RPBE gives a (100)-oriented magnesium silver antimonide surface (F-43m, cubic) an adsorption energy of H by RPBE of 0.17 eV, an adsorption energy of OOH by RPBE of 2.903 eV and an adsorption energy of H less that of OOH by RPBE of -2.73 eV.
r²SCAN gives ScAl (Cmcm, orthorhombic) (remark: the magnetic order is undecided) a largest atomic moment of 0.23 μB, a magnetisation of 0.13 T, a size of the spin polarisation at Fermi level of 23 % and a lead of parallel spins over the best other order of 1 meV per magnetic atom.
r²SCAN+rVV10 gives the (10-3) surface of La9InTe14 (P1) (remark: may be polar) a surface energy of 0.55 J/m2.
r²SCAN predicts that Ti4NiAl11 (P4mm, tetragonal) has a volume of 15.2 Å³/atom.
r²SCAN gives Ag3SnP7 (P21/m, monoclinic) a bulk modulus of 73 GPa.
r²SCAN gives La4Sn5Si2 (Pmm2, orthorhombic) a formation energy of -0.70 eV/atom.
an optimally tuned hybrid (PBE-based) gives potassium aluminum sulfate (P-3m1, trigonal) a calculated excess of the least direct gap over the band gap, by the optimally tuned hybrid of 0.06 eV, a tuned share of exact exchange at short range of 42.8 % and a spread of the Wannier function that it's tuned on of 3.00 Å².
r²SCAN predicts that VBO4 (I-4, tetragonal) has a bulk modulus of 20 GPa.
r²SCAN+rVV10 gives the (0001) surface of 2H-CdI2 (P-3m1) (against: CdTe) a semilocal ionisation energy of 6.59 eV and a semilocal electron affinity of 3.84 eV.
r²SCAN, against HSE06's band edges predicts that Na on Hg's site in AgHg2BS4 (Pmn21) has a defect's donor level, below the conduction-band bottom of 1.20 eV, a defect's deepest level, from the nearer band edge of 0.44 eV and a dopant acceptor level above the valence-band top of 0.44 eV.
r²SCAN predicts that Y3Ge4 (Cmcm, orthorhombic) has a bulk modulus of 80 GPa.
evGW0 from r²SCAN predicts that CsZr2(AsO4)3 (R-3c) has a least direct gap by evGW0 of 7.94 eV.
r²SCAN+U gives perovskite GdVO3 a net magnetic moment of 1.00 μB/atom.
the study of doping limits (r²SCAN+rVV10, against HSE06's band edges) gives AgNO2 (Imm2) a n-type doping limit below the conduction-band bottom of 1.21 eV.
r²SCAN predicts that MnCo2Ga4 (Immm, orthorhombic) has a largest atomic moment of 2.81 μB, a magnetisation of 0.00 T and a size of the spin polarisation at Fermi level of 0.00 %.
HSEsol gives CdSbO2F (P21/c, monoclinic) a formation energy of -1.58 eV/atom.
r²SCAN predicts that Bi4B6O15 (C2/c) has a volume of 10.3 Å³/atom.
r²SCAN+U gives iron(II) oxide (I-4m2, tetragonal) a formation energy of -1.37 eV/atom. When FeO (Fm-3m) is measured, the formation enthalpy is -272 kJ/mol, or -1.41 eV/atom.
r²SCAN gives PdPt8Sn7S8 (P1, triclinic) a volume of 19.3 Å³/atom.
r²SCAN gives U2Ni2Sn (P4/mbm, tetragonal) a net magnetic moment of 0.00 μB/atom.
RPBE gives a (001)-oriented Sr3Cu2O5 surface (Immm, orthorhombic) an adsorption energy of O by RPBE of 2.41 eV, an adsorption energy of Cl by RPBE of -0.38 eV and an adsorption energy of O less that of Cl by RPBE of 2.80 eV.
the study of doping limits (r²SCAN, against HSE06's band edges) gives Cu2InAlS4 (I-4, tetragonal) a n-type doping limit below the conduction-band bottom of 0.48 eV and a p-type doping limit above the valence-band top of -0.09 eV.
r²SCAN with spin-orbit coupling gives InAl4Sb5 (Imm2, orthorhombic) a spin splitting at the conduction edge in r2SCAN of 5 meV and a valley splitting of the valence edge in r2SCAN of 0.000 meV.
HSE06, as a correction to r²SCAN+rVV10 predicts that the (110) surface of zinc-blende InAs (F-43m) has an ionisation energy by HSE06 of 5.17 eV and an electron affinity by HSE06 at the most stable face of 4.57 eV. In experiments on the (110) surface of InAs (F-43m), the ionisation energy is 5.42 eV ((110) face) and the electron affinity is 4.9 eV (single crystal, (110) face, photoelectric threshold minus gap).
a learned potential, on slabs that it relaxed and DFT didn't gives Cu2CdSiTe2Se2 (Fmm2, orthorhombic) a mean surface energy of the equilibrium shape, from slabs that a learned potential relaxed and DFT didn't of 0.51 J/m², a share of the equilibrium shape on its main form of face, from slabs that a learned potential relaxed and DFT didn't of 41 %, a flatness of the equilibrium shape, from slabs that a learned potential relaxed and DFT didn't of 1.299, an elongation of the equilibrium shape, from slabs that a learned potential relaxed and DFT didn't of 1.08 and a sphericity of the equilibrium shape, from slabs that a learned potential relaxed and DFT didn't of 0.94.
r²SCAN+rVV10 gives Ca2LaSnN (P4/mmm, tetragonal) a shear modulus of 54 GPa and a Young's modulus of 128 GPa.
HSE06, as a correction to r²SCAN gives a (010)-oriented indium tantalate surface (C2/c, monoclinic) an electron affinity by HSE06 of 4.21 eV and an ionisation energy by HSE06 of 8.79 eV.
RPBE predicts that the (001) surface of Ca3Ni2Ga3 (Cmcm) (slab: large) has an adsorption energy of CO by RPBE of -1.57 eV.
r²SCAN+rVV10 predicts that magnesium hydrogen selenite (P21/c, monoclinic) has a net magnetic moment of 0.00 μB/atom.
HSE06 with spin-orbit coupling where it matters, averaged at 300 K, over all directions gives Cu2CdSiSe4 (Pmn21, orthorhombic) a mean hole mass in HSE06 of 0.74 mₑ.
r²SCAN+DMFT at 600 K with J = 1.25 eV and a fixed double counting predicts that hcp Co (P63/mmc) (j: 1.25, double counting: fixed, kelvin: 600) has a magnetic ions' share of the states at the poorer edge of the gap by DMFT, taken as 0 if there is no gap or a wide band sets it of 0.00 %.
r²SCAN, quasi-harmonic to first order predicts that Zr3AlN (Cmcm, orthorhombic) has a mean linear thermal expansion at 300 K by r2SCAN of 6.6 10⁻⁶/K, a mean linear thermal expansion from 300 to 1000 K by r2SCAN of 7.2 10⁻⁶/K, a mean Grüneisen parameter at 300 K by r2SCAN of 1.34 and a thermal pressure coefficient at 300 K by r2SCAN of 2.79 MPa/K.